Simulation summary

Formula & Symmetry & Case & Method & Remark & Result & measured \\
\hline
trigonal SrMg2Bi2 & P-3m1, No. 164 & in the unit cell of CaMg2Bi2 & PBEsol & - & bulk modulus 47 GPa & - \\
Ag2CoSn & Pm & spins ferromagnetic & r²SCAN+rVV10 & - & density of states within about 0.4 eV of the Fermi level 0.454 states/eV per atom; spin polarisation near the Fermi level -38.80 %; largest spin moment on one atom 1.714 μB & - \\
rhombohedral CdMnSSe & R3m, No. 160 & +2% equibiaxial strain in (0001), other strain components zero & PBEsol & - & mean distance to the nearest neighbour 2.666 Å; shortest distance from S to its first shell of neighbours 2.603 Å; longest distance from S to its first shell of neighbours 2.755 Å & - \\
trigonal PbZn2S2Se & P3m1, No. 156 & - & PBEsol & - & calculated band gap 0.35 eV & - \\
trigonal ordered ReS1.5Se0.5 & P3m1, No. 156 & - & optB88-vdW & - & lowest optical phonon at the zone centre (negative if imaginary) 27.33 cm⁻¹ & - \\
cubic sodium hexafluoroindate & Fm-3m, No. 225 & - & HSEsol & - & calculated smallest direct gap 6.957 eV & - \\
tetragonal CuScF2Br2 & P4mm, No. 99 & in the unit cell of CuScF2Cl2 & LDA & - & density of states within about 0.2 eV of the Fermi level 0.155 states/eV per atom & - \\
wurtzite aluminum antimonide & P63mc, No. 186 & - & GW (G0W0@PBEsol) & - & calculated smallest direct gap 1.640 eV & AlSb (cubic): smallest direct gap = 2.3 eV (4.2 K, at the Γ point) \\
rock-salt tin selenide & - & (001) biaxial strain, ε = +2% & PET-OMat-S (machine-learned potential) & - & energy relative to the unstrained cell 8.113 meV/atom; mean in-plane stress, positive in tension 2.221 GPa & - \\
orthorhombic Hf2ZrTiO8 & Pmm2, No. 25 & P = 1.5 GPa & r2SCAN & - & calculated smallest direct gap 3.250 eV & - \\
2H-zinc sulfide & - & (10-10) biaxial strain, ε = -0.75% & Stillinger-Weber (force field) & - & energy relative to the unstrained cell 0.718 meV/atom; mean in-plane stress, positive in tension -0.780 GPa & - \\
cubic iron platinum & Pm-3m, No. 221 & - & PBE & not the ground state & density of states within about 0.2 eV of the Fermi level 1.383 states/eV per atom; mean Fermi velocity 3.174 10⁵ m/s; spin polarisation near the Fermi level -80.52 %; largest spin moment on one atom 3.044 μB & FePt (P4/mmm): ordered moment = 2.8 μB (for Fe, by neutron diffraction, on a bulk sample) \\
CsNaMgSe2 & P-4m2 & - & LDA & - & calculated smallest direct gap 1.610 eV & - \\
HfZrNbN3 & P-3m1 & - & PBEsol & doubtful: it includes the strain energy of another functional's geometry & formation energy -1.78 eV/atom & - \\
baddeleyite-type TiO2 & P21/c & -0.5% biaxial strain in the (010) plane & revPBE & - & electron effective mass 1.71 m_e & unstrained TiO2 (anatase, I41/amd): electron mass = 1 m_e (smallest effective mass, slightly oxygen-deficient) \\
monoclinic HfMoO5 & Pm, No. 6 & (001) biaxial strain, ε = +0.75% & PW91 & doubtful & electron effective mass 0.86 m_e & - \\